First-principles data

According to vdW-DF-cx, monoclinic H4FeO2Cl2 in C2/m, #12 (+3% [001] uniaxial strain) has a largest local spin magnetic moment μ_spin of 3.528 Bohr magnetons and an applied uniaxial stress (σ > 0 for tension) of 1.050 GPa.
At the HSE06 level, monoclinic Na2AlNiO4 in P2/m, #10 (under an applied pressure of 6 GPa) (remark: not the ground state) shows a largest local spin magnetic moment μ_spin of 0.875 Bohr magnetons.
According to vdW-DF, La3MnAlS7 in P63 (spins alternating (0001) planes) has a largest local spin magnetic moment μ_spin of 4.093 Bohr magnetons.
At the sX-LDA level, SrFeBi2O6 in R3 (spins parallel) shows a largest local spin magnetic moment μ_spin of 4.537 Bohr magnetons.
At the AM05+U+SOC level, NpCl3 in P63/m shows a largest local spin magnetic moment μ_spin of 3.656 Bohr magnetons and a maximum on-site orbital magnetic moment (absolute value) of 2.713 Bohr magnetons.
According to LDA, rhombohedral OsTlBr6 in R-3m, #166 (lattice fixed to that of OsTlCl6) has a largest local spin magnetic moment μ_spin of 1.023 Bohr magnetons.
At the PBEsol level, monoclinic Cu2NiSnO4 in P2/m, #10 (spin spiral, turn angle 90°) shows a largest local spin magnetic moment μ_spin of 1.490 Bohr magnetons and a ΔE with respect to the FM-start solution of -7.528 meV per Ni atom.
According to PBEsol, tetragonal MoBO4 in I-4, #82 has a largest local spin magnetic moment μ_spin of 0.763 Bohr magnetons.
According to GAM, rhombohedral LiOsBr6 in R-3m, #166 (under an applied pressure of 1 GPa) has a largest local spin magnetic moment μ_spin of 1.913 Bohr magnetons.
At the PBEsol level, rutile vanadium(IV) oxide (spin spiral, turn angle 90°) (remark: doubtful) shows a largest local spin magnetic moment μ_spin of 0.680 Bohr magnetons.
At the PBEsol level, monoclinic FeHgO in C2/m, #12 (AFM stacking of FM (010) layers) shows a largest local spin magnetic moment μ_spin of 2.662 Bohr magnetons.
At the LDA+U level, cubic Ba2UMnS6 in Fm-3m, #225 (+1.5% [110] uniaxial strain) shows a largest local spin magnetic moment μ_spin of 4.120 Bohr magnetons.
At the LDA+U level, triclinic C14H8Fe2N6O4S4 in P-1, #2 (under an applied pressure of 2 GPa) shows a largest local spin magnetic moment μ_spin of 3.030 Bohr magnetons.
According to HSE06, monoclinic Li2NiBr5 in Cm, #8 has a largest local spin magnetic moment μ_spin of 0.991 Bohr magnetons.
According to PBEsol+U, rhombohedral CoPtF6 in R-3, #148 has a largest local spin magnetic moment μ_spin of 2.790 Bohr magnetons.
According to HSE06, Li2FeGeSe4 in Pmn21 has a largest local spin magnetic moment μ_spin of 3.484 Bohr magnetons.
In experiments on FeB (Pnma), the ordered moment is 1.1 μB (for Fe, 4 K, magnetisation). At the PBEsol level, orthorhombic FeB (iron monoboride) in Cmcm, #63 (spin spiral, turn angle 120°) shows a largest local spin magnetic moment μ_spin of 1.069 Bohr magnetons, an energy difference E − E(ferromagnetic start) of 68.45 meV per Fe atom and a density of states N(E) averaged over approximately EF ± 0.4 eV of 0.972 states/eV per atom.
According to HSE06, rhombohedral Sc2FeVO6 in R3, #146 has a largest local spin magnetic moment μ_spin of 4.148 Bohr magnetons.
According to r2SCAN, SrLa2RuO6 in R-3 has a largest local spin magnetic moment μ_spin of 1.568 Bohr magnetons.
At the HISS level, K2NiCl5 in I4mm shows a largest local spin magnetic moment μ_spin of 1.016 Bohr magnetons.
At the rev-vdW-DF2+SOC level, orthorhombic HoSCl in Pmmn, #59 (under an applied pressure of 8 GPa) shows a largest local spin magnetic moment μ_spin of 3.628 Bohr magnetons and a maximum on-site orbital magnetic moment (absolute value) of 3.034 Bohr magnetons.
In experiments on unstrained MnTe (NiAs type, P63/mmc), the ordered moment is 5 μB (for Mn). According to r2SCAN, hexagonal MnTe (manganese(II) telluride) in P63/mmc, #194 ((0001) plane strained biaxially by -1%) has a largest local spin magnetic moment μ_spin of 4.117 Bohr magnetons.
At the GAM level, monoclinic Ba2MnP2O8 in C2/m, #12 ((001) plane strained biaxially by -0.8%) shows a largest local spin magnetic moment μ_spin of 4.536 Bohr magnetons.
According to LDA, FeIr2 in P-3m1 (spins 120° spiral) has a largest local spin magnetic moment μ_spin of 1.865 Bohr magnetons.